Calculated properties

cubic MgPtSn in No. 216 was studied in r2SCAN+rVV10, where its density of states within about 0.2 eV of the Fermi level equals 0.408 states/eV per atom and its mean Fermi velocity equals 10.11 10⁵ m/s.
Pt5CuAl4 in P4/mmm was studied in PBEsol+SOC, where its density of states within about 0.2 eV of the Fermi level equals 0.286 states/eV per atom.
Within TASK, tetragonal CdPd2Pt5 in No. 139 (+5.4% shear deformation between [001] and [100]) is found to have a density of states within about 0.2 eV of the Fermi level of 1.031 states/eV per atom.
monoclinic AlPd2 in No. 12 was studied in BEEF-vdW, where its density of states within about 0.2 eV of the Fermi level equals 0.305 states/eV per atom.
tetragonal Co2NiTi in No. 123 was studied in AM05, where its density of states within about 0.2 eV of the Fermi level equals 0.924 states/eV per atom, its mean Fermi velocity equals 2.355 10⁵ m/s, its spin polarisation near the Fermi level equals -57.50 % and its largest spin moment on one atom equals 0.917 μB.
Within optB86b-vdW, tetragonal Fe2P2U in No. 129 (under biaxial strain of +1% in the (001) plane) is found to have a density of states within about 0.2 eV of the Fermi level of 1.009 states/eV per atom, a spin polarisation near the Fermi level of 46.14 % and a largest spin moment on one atom of 0.426 μB.
As measured, TiAu (orthorhombic Pmma) at ambient pressure has an ordered moment of 0.15 μB (for Ti, neutron diffraction). B2 TiAu in Pm-3m (at 7.5 GPa) was studied in DFT (PBEsol), where its density of states within about 0.2 eV of the Fermi level equals 1.513 states/eV per atom, its mean Fermi velocity equals 2.866 10⁵ m/s, its spin polarisation near the Fermi level equals 16.67 % and its largest spin moment on one atom equals 0.313 μB.
tetragonal Cd3GaSn4Sr2 in No. 115 was studied in LDA+SOC (remark: doubtful), where its density of states within about 0.2 eV of the Fermi level equals 0.291 states/eV per atom.
hexagonal Co3Mo in No. 194 (using the Co3Ni cell parameters) was studied in TPSS, where its density of states within about 0.2 eV of the Fermi level equals 0.669 states/eV per atom, its spin polarisation near the Fermi level equals -5.83 % and its largest spin moment on one atom equals 0.370 μB.
Within TASK, monoclinic In2Ni2Sr in No. 12 is found to have a density of states within about 0.2 eV of the Fermi level of 0.589 states/eV per atom.
Yb2AgAuIn4 in Amm2 (+1.5% uniaxial strain along [010]) was studied in DFT-LDA (remark: doubtful), where its density of states within about 0.2 eV of the Fermi level equals 0.344 states/eV per atom.
Hf2CoPd3Ge3 in Amm2 was studied in optB88-vdW, where its density of states within about 0.2 eV of the Fermi level equals 0.591 states/eV per atom.
Mg2Ni3Si Laves phase (-1% [0001] uniaxial strain) was studied in DFT (PBEsol), where its density of states within about 0.2 eV of the Fermi level equals 0.378 states/eV per atom, its energy relative to the unstrained cell equals 1.015 meV/atom and its uniaxial stress, positive in tension equals -2.499 GPa.
Within vdW-DF3-opt2, tetragonal HfPd4Pt2Zr in No. 123 ((110) in-plane biaxial strain of +1.6%, no out-of-plane cell relaxation) (remark: doubtful: the average over energy may be far from the value at the Fermi level itself, and can even change the other way) is found to have a density of states within about 0.2 eV of the Fermi level of 0.345 states/eV per atom.
Within r2SCAN meta-GGA, A15 Mo3Si in No. 223 (-1.5% [001] uniaxial strain) (remark: doubtful) is found to have a density of states within about 0.2 eV of the Fermi level of 0.468 states/eV per atom.
Within SOGGA, tetragonal GeNb7 in No. 139 (+1.5% [110] uniaxial strain) is found to have a density of states within about 0.2 eV of the Fermi level of 1.146 states/eV per atom.